DFT results

Task: estimate the GGA-PBEsol result for CsLiCu2Br4 (I222, #23).
Answer: mean atomic volume 31 Å³/atom

Q: What does GGA-PBEsol give for ordered Ga0.4Al0.6Sb (Cm, #8)?
A: The mean atomic volume is 29 Å³/atom.

Q: What does GGA-PBEsol give for Sb2GeO5 (Cmc21, #36)?
A: The mean atomic volume is 14 Å³/atom.

Q: What does GGA-PBEsol give for AgCd2AlSe4 (I-42m)?
A: The mean atomic volume is 26 Å³/atom.

Q: What does PET-OMat-S (machine-learned potential) give for MgLa2Co2 (C2/m, #12)?
A: The mean atomic volume is 22 Å³/atom.

Q: What does r2SCAN+rVV10 give for ZrTi3Co4Ge4 (Cm, #8)?
A: The mean atomic volume is 14 Å³/atom.

Q: What does GAM give for SrGeF6 (P312, #149)?
A: The mean atomic volume is 16 Å³/atom.

Task: estimate the GGA-PBEsol result for InSnI3 (R-3).
Answer: mean atomic volume 43 Å³/atom

Q: What does r2SCAN meta-GGA give for In3AlN2P2 (Cm)?
A: The mean atomic volume is 19 Å³/atom.

Task: estimate the SevenNet-l3i5 (machine-learned potential) result for K4Ba4Hg4Bi3Sb (P-43m).
Answer: mean atomic volume 39 Å³/atom

Task: estimate the GGA-PBEsol result for ZrCoNiIn (F-43m).
Answer: mean atomic volume 15 Å³/atom

Task: estimate the GGA-PBEsol result for Cu12AlGe3 (Im-3m).
Answer: mean atomic volume 12 Å³/atom

Q: What does GGA-PBEsol give for Cd4ZnSe4Te (C2)?
A: The mean atomic volume is 28 Å³/atom.

Task: estimate the DFT-LDA result for Cd3O2Cl2 (P21/c, #14).
Answer: mean atomic volume 18 Å³/atom

Q: What does GGA-PBEsol give for Sr12AgPt3 (R-3)?
A: The mean atomic volume is 42 Å³/atom.

Q: What does HSE06+D3 give for ZrS2IBr (P-1, #2)?
A: The mean atomic volume is 29 Å³/atom.

Q: What does r2SCAN+D3(BJ) give for Ca3YZr2N6 (C2/m, #12)?
A: The mean atomic volume is 14 Å³/atom.

Task: estimate the GGA-PBEsol result for Al4Ga2PN5 (C2).
Answer: mean atomic volume 10 Å³/atom

Q: What does vdW-DF3-opt2 give for alpha-W?
A: The mean atomic volume is 16 Å³/atom.
As measured, it has a volume of 15.85 Å³/atom (diffraction).

Task: estimate the PET-OMat-S (machine-learned potential) result for LaCuAu2 (Cmcm, #63).
Answer: mean atomic volume 22 Å³/atom

Q: What does GGA-PBEsol give for Sr2HfTe4 (Pbam)?
A: The mean atomic volume is 34 Å³/atom.

Task: estimate the r2SCAN meta-GGA result for Pd2CuAl3 (P4/mmm).
Answer: mean atomic volume 14 Å³/atom

Q: What does SevenNet-l3i5 (machine-learned potential) give for BaSrRu2Te2O12 (C2)?
A: The mean atomic volume is 15 Å³/atom.

Q: What does SevenNet-l3i5 (machine-learned potential) give for ZrTa2Fe3 (P4/mmm, #123)?
A: The mean atomic volume is 15 Å³/atom.

Task: estimate the GGA-PBEsol result for Ta3VB4 (Cm).
Answer: mean atomic volume 11 Å³/atom

Q: What does r2SCAN meta-GGA give for AuCNS (C2/c, #15)?
A: The mean atomic volume is 20 Å³/atom.

Q: What does GGA-PBEsol give for W4Mn (I4/m)?
A: The mean atomic volume is 15 Å³/atom.

Q: What does PET-OMat-S (machine-learned potential) give for CaCoSb2 (P4/nmm, #129)?
A: The mean atomic volume is 24 Å³/atom.

Q: What does r2SCAN meta-GGA give for Cu3Au-type HfIr3?
A: The mean atomic volume is 15 Å³/atom.
Experiment gives it a volume of 15.13 Å³/atom (diffraction).

Q: What does r2SCAN meta-GGA give for SnNi2Se3 (P-3m1, #164)?
A: The mean atomic volume is 19 Å³/atom.

Task: estimate the r2SCAN-L result for Cr8BC3 (P422, #89).
Answer: mean atomic volume 9 Å³/atom

Task: estimate the r2SCAN meta-GGA result for Ca3FeO (Pm-3m, #221).
Answer: mean atomic volume 22 Å³/atom